DFT results

Crystal & Symmetry & Case & Theory & Remark & Result & measured \\
\hline
ScHf$_5$ & #189 & - & LAK & - & enthalpy of formation -0.01 eV/atom & - \\
SnGeSiO$_6$ & #149 & -1.5% biaxial strain in the (0001) plane & optB88-vdW & - & energy relative to the unstrained structure 7.085 meV/atom; mean biaxial stress (tension positive) -7.437 GPa & - \\
Mn2VO4 & C2/m & on the lattice of Zn2VO4 & DFT (PBEsol) & doubtful & ⟨d$_{NN}$⟩ (Mn site, 4-fold coordination) 1.972 Å & - \\
CaAl$_2$O$_4$ (calcium monoaluminate) & #227 & - & r2SCAN+D3(BJ) & - & electron effective mass m* 0.38 m_e & - \\
Ga$_4$As$_2$BiP & #82 & +1.6% biaxial strain in the (110) plane & DFT (PBEsol) & - & lowest zone-center optical phonon frequency (negative if imaginary) 60.00 cm-1 & - \\
TiRuCoGa & #216 & - & SevenNet-0 (machine-learned potential) & - & isotropic shear modulus μ (Hill approximation) 52.46 GPa; isotropic Young's modulus in the Voigt–Reuss–Hill (VRH) scheme 144.9 GPa; elastic modulus C$_{11}$ 244.9 GPa; elastic modulus C$_{12}$ 182.5 GPa; elastic modulus C$_{44}$ 74.30 GPa; isotropic Poisson ratio (VRH) 0.381 & - \\
delafossite silver indium oxide & #166 & - & WC & - & lowest zone-center optical phonon frequency (negative if imaginary) 75.07 cm-1 & - \\
Sc$_2$CuSn & #123 & - & DFT (PBEsol) & - & lowest zone-center optical phonon frequency (negative if imaginary) 101.1 cm-1 & - \\
YSi2 & I4/mmm & - & PET-OMAD-S (machine-learned potential) & without LO-TO splitting & highest Γ-point phonon frequency 489 cm-1 & - \\
BaSrGaGe & Amm2 & - & DFT (PBEsol) & doubtful & EPC constant λ 0.372; electron mean free path λ (300 K) 3.421 nm & - \\
Cr2B & I4/mcm & - & optB88-vdW & - & atomic volume 9.4 Å³/atom & volume 9.67 Å³/atom (diffraction) \\
W$_4$S$_7$Se & #8 & - & HISS & - & computed bandgap energy 1.57 eV & - \\
rutile-type iridium(IV) oxide & - & -2% uniaxial strain along [110] & DFT (PBEsol) & - & density of states within about 0.2 eV of the Fermi energy 0.464 states/eV per atom; unscreened plasma energy averaged over polarisation directions 3.939 eV; orientationally averaged ρλ figure of merit 11.98 10⁻¹⁶ Ω m²; energy relative to the unstrained structure 6.422 meV/atom; uniaxial normal stress (compression negative) -10.08 GPa & - \\
CdI2-type silicon(IV) sulfide & #164 & +1.5% uniaxial strain along [11-20] & HSE06+D3(BJ) & - & atomic volume 17.2 Å³/atom & unstrained SiS2 (I-42d): volume 21.34 Å³/atom (diffraction) \\
TiZr$_2$Si$_2$ & #127 & - & DFT (r2SCAN) & - & atomic volume 17.7 Å³/atom & - \\
Y$_2$AgSi & #225 & on the lattice of La2AgSi & HSE12s & - & computed bandgap energy 0.00 eV & - \\